Q: What does DFT-r2SCAN give for NiBa<sub>2</sub>As<sub>2</sub> (Ccce)?
A: The D(E<sub>F</sub>) is 0.30 per eV per atom.

Task: estimate the r2SCAN+rVV10 result for Bi<sub>3</sub>Lu<sub>2</sub> (P4/nmm).
Answer: atomic volume 30.9 Å³ per atom

Task: estimate the r2SCAN+rVV10 result for Zr<sub>2</sub>S<sub>5</sub> (P2<sub>1</sub>/m).
Answer: atomic volume 21.8 Å³ per atom

Task: estimate the r2SCAN+rVV10 result for ReBr<sub>2</sub>Cl<sub>2</sub> (Cmmm).
Answer: E<sub>form</sub> -0.61 eV per atom

Q: What does DFT-r2SCAN give for Ba2La2NiAs4 (Ibam)?
A: The site magnetic moment (max.) is 0.47 Bohr magnetons, the volume magnetization μ<sub>0M</sub> is 0.00 T, the abs((N_↑ − N_↓)/(N_↑ + N_↓)) at E<sub>F</sub> is 0.00 % and the energy advantage of parallel spin alignment over the best alternative arrangement is -10 meV per magnetic atom.

Q: What does the learned potential PET-MAD, at its own relaxed structure and not DFT's give for bismuth oxide (Bi<sub>2</sub>O<sub>3</sub>) (P2<sub>1</sub>/m)?
A: The mean atomic volume of the MLFF-optimized structure is 19.67 Å³ per atom, the MLIP formation energy (MLIP-relaxed structures) is -1.209 eV per atom and the energy relative to competing phases from a machine-learning potential at its own optimized geometries is 74 meV atom⁻¹.
Experiment gives Bi2O3 (P-421c) a volume of 16.91 Å³/atom (diffraction). Experiment gives Bi2O3 (monoclinic, P21/c) a formation enthalpy of -574 kJ/mol (298 K).

Task: estimate the r2SCAN+rVV10 result for Ni<sub>3</sub>NbSe<sub>5</sub> (P4/mmm).
Answer: atomic volume 17.0 Å³ per atom

Task: estimate the r2SCAN+rVV10 result for HfMgSe<sub>3</sub> (R-3).
Answer: bulk modulus B 68 GPa

Q: What does DFT-r2SCAN give for Sc<sub>7</sub>N (Cmc2<sub>1</sub>) (remark: the magnetic order is undecided)?
A: The magnetization M is 0.66 Bohr magnetons per atom.

Q: What does DFT-r2SCAN give for the (101) face of potassium orthovanadate (K<sub>3</sub>VO<sub>4</sub>) (I-42m) (another cut) (remark: perhaps lowered by a distortion)?
A: The surface energy γ is 0.59 J/m².

Task: estimate the r2SCAN+rVV10 result for the (100) surface of HBO2 (P212121).
Answer: surface energy γ 0.42 J/m²

Q: What does DFT-r2SCAN give for magnesium metasilicate (MgSiO<sub>3</sub>) (C2/m)?
A: The mass density is 3.67 g cm⁻³, the energy above the lowest-energy combination of other phases is 252 meV atom⁻¹ and the E<sub>coh</sub> per atom is 5.80 eV per atom.
When MgSiO3 (enstatite, Pbca) is measured, the density is 3190 kg/m³.

Task: estimate the DFT-r2SCAN result for Al9P (Pmm2).
Answer: mass density 2.65 g cm⁻³, energy above the lowest-energy combination of other phases 114 meV atom⁻¹, E<sub>coh</sub> per atom 3.61 eV per atom and D(E<sub>F</sub>) 0.32 per eV per atom

Q: What does DFT-r2SCAN give for GaFe<sub>3</sub>C (R-3m)?
A: The magnetization M is 0.00 Bohr magnetons per atom.

Task: estimate the DFT-r2SCAN result for MnTa<sub>18</sub>Ti<sub>8</sub> (Im-3m).
Answer: atomic volume 17.7 Å³ per atom

Q: What does DFT-r2SCAN give for CrBiGeO<sub>5</sub> (Pbam)?
A: The atomic volume is 11.7 Å³ per atom.